First-principles data

With r2SCAN+rVV10, we obtain for cobalt(II) tellurite [#62] a density of 6.60 g/cm³, an energy above competing phases of 72 meV/atom and a cohesive energy of 4.35 eV/atom.
Calculations on HfMoO7Te [#2] with r2SCAN+D4 yield a magnetic moment of 0.00 μB per atom.
With PBE, we obtain for VCl2·2H2O [#12] a largest atomic moment of 2.17 μB, a magnetisation of 0.00 T and a lead of parallel spins over the best other order of -86 meV per magnetic atom.
Calculations on TcMo [#221] with r²SCAN yield a bulk modulus of 296 GPa.
Calculations on KNbS3 [Cmcm] with HSEsol yield a calculated least direct gap of 1.15 eV, a density of 2.85 g/cm³ and an energy above competing phases of 88 meV/atom.
Calculations on Mn2CsO4 [#82] with r2SCAN+U yield a calculated least direct gap of 1.07 eV.
With HSE06, we obtain for LiSi2BO6 [#1] a calculated band gap of 7.55 eV.
Calculations on ScMn2NaO6 [#59] with r²SCAN yield a magnetic moment of 0.00 μB per atom.
Calculations on ZrTe [P63/mmc] with HSE06 yield a calculated band gap of 0.00 eV.
Calculations on monoamminelithium chloride [#4] with DD-r2SCANH yield a calculated band gap of 8.92 eV.
With r²SCAN, we obtain for Rh4Os3Ti9 [#221] a volume of 14.8 Å³ per atom.
With PBEsol, we obtain for Mg3Rh [P-1] a formation energy of -0.26 eV per atom.
With PBE0, we obtain for potassium monofluorocarbonate [#33] a magnetic moment of 0.00 μB per atom.
Calculations on tetragonal chalcocite (dicopper sulfide) with HSE06 yield a calculated band gap of 1.74 eV. As measured, Cu2S (phase not stated) has a band gap of 1.2 eV (0 K).
With r²SCAN, we obtain for OsZrTe [#216] a magnetic moment of 0.00 μB per atom.
Calculations on bismuth magnesium titanate [#14] with r²SCAN yield a density of 8.08 g/cm³, an energy above competing phases of 33 meV/atom and a cohesive energy of 5.03 eV/atom.
With r2SCAN+rVV10, we obtain for AuNaS [#138] a bulk modulus of 39 GPa.
With r²SCAN, we obtain for trimanganese silicide [#223] (no spin) a formation energy of 0.08 eV per atom. As measured, Mn3Si (Fm-3m) has a formation enthalpy of -137 kJ/mol, or -0.356 eV/atom (298 K).
With r²SCAN, we obtain for ordered Ta0.5Nb0.5Cr2 [#216] a formation energy of 0.10 eV per atom.
With HSE06, we obtain for MgK4Te3O12 [#166] a calculated band gap of 0.00 eV.
Calculations on Al3Pt5 [#55] with PBE yield a formation energy of -0.90 eV per atom. Experimentally, it has a formation enthalpy of -704 kJ/mol (quoted from the de Boer and Pretorius compilations).
With r²SCAN, we obtain for Mn2Cu2SiTe5 [#5] a volume of 28.0 Å³ per atom.
Calculations on VTcOF5 [P2/c] with r2SCAN+U yield a volume of 12.9 Å³ per atom.
Calculations on NiMo2B2H [#127] with r²SCAN yield a shear modulus of 142 GPa and a Young's modulus of 369 GPa.